Computed values

GFN1-xTB (tight binding) gives tetragonal PbSi₉ (space group I4̄) (+5.4% shear strain between [110] and [001]) (remark: doubtful: the gap is so narrow that the bands may be crossed or inverted) a computed band gap of 0.06 eV.

r²SCAN+rVV10 gives trigonal In₃GaSe₃S (space group P3m1) (-2% biaxial strain in the (0001) plane) a computed band gap of 1.33 eV.

DFT (PBEsol) gives tetragonal Sr₂RhO₄ (space group I4/mmm) a computed band gap of 0.00 eV.

DFT (PBEsol) predicts that orthorhombic LaZn₂ (space group Imma) (at 2 GPa) has a computed band gap of 0.00 eV.

DFT (PBEsol) predicts that a 2D form of MnCl₂ (remark: not the ground state) has a computed band gap of 1.50 eV.

rSCAN gives rhombohedral BaPbH₆ (space group R3̄m) (at 8 GPa) a computed band gap of 0.32 eV.

vdW-DF-cx gives trigonal HfWS₃Se (space group P3m1) (on the lattice of ReWS3Se) a computed band gap of 0.00 eV.

DFT (PBEsol) gives tetragonal InGaAl₂N₄ (space group P4̄2m) a computed band gap of 1.89 eV.

SCAN predicts that tetragonal MnFeNi₆ (space group P4/mmm) has a computed band gap of 0.00 eV.

DFT (PBEsol) predicts that InGaN2 (space group P3m1) (+1.5% biaxial strain in the (10-10) plane, other dimensions held) (remark: doubtful: the gap is so narrow that the bands may be crossed or inverted) has a computed band gap of 0.11 eV. Measurements on In0.5Ga0.5N (alloy, wurtzite, P63mc) find a band gap of 1.75 eV (film, 295 K, optical absorption).

DFT (PBEsol) predicts that Li2FeCoO4 (space group C2/m) has a computed band gap of 0.00 eV.

DFT (PBEsol) gives rhombohedral CuRu₃ (space group R3̄m) (on the lattice of CuAl3) a computed band gap of 0.00 eV.

DFT (PBE) gives PtNiCu6 (space group P4/mmm) a computed band gap of 0.00 eV.

GW (G₀W₀@PBE) gives Mg3SSeTe (space group P3m1) a computed band gap of 2.78 eV.

SCAN predicts that tetragonal LaTaO₄ (space group P4̄m2) (on the lattice of LuTaO4) has a computed band gap of 1.86 eV.

GW (G₀W₀@PBE) gives GeS (space group R3m) (-1.5% biaxial strain in the (0001) plane) (remark: doubtful: the gap is so narrow that the bands may be crossed or inverted) a computed band gap of 0.10 eV. In experiments on unstrained GeS (orthorhombic layered alpha-GeS, Pnma), the band gap is 1.56 eV (300 K, optical absorption).

DFT-LDA gives trigonal SnReSe₄ (space group P3m1) a computed band gap of 0.00 eV.

DFT (PBEsol) gives monoclinic PtPdSi (space group Pm) (+2.25% biaxial strain in the (001) plane) a computed band gap of 0.00 eV.

WC predicts that AgZn (space group R-3m) has a computed band gap of 0.00 eV. As measured, AgZn (phase not stated) has a band gap of 0 eV (metallic, no gap).

DFT (PBE) gives GaAl3In2N6 (space group P3m1) a computed band gap of 0.81 eV.

AM05 gives ZrWC2 (space group R-3m) a computed band gap of 0.00 eV.

r2SCAN meta-GGA gives tetragonal BaSrF₄ (space group P4/nmm) (+1% biaxial strain in the (001) plane) a computed band gap of 7.36 eV.

B3LYP predicts that tetragonal SrTiO₃ (space group P4/mbm) (+1.6% biaxial strain in the (110) plane) has a computed band gap of 3.54 eV. Experiment gives unstrained SrTiO3 (perovskite) a band gap of 3.2 eV (approximate value).

GFN1-xTB (tight binding) predicts that W3MoS8 (space group Imm2) (-1.6% biaxial strain in the (010) plane) has a computed band gap of 1.73 eV. As measured, Mo0.25W0.75S2 (alloy, P63/mmc) has an optical gap of 1.9 eV (1 layer, reflectance contrast at room temperature).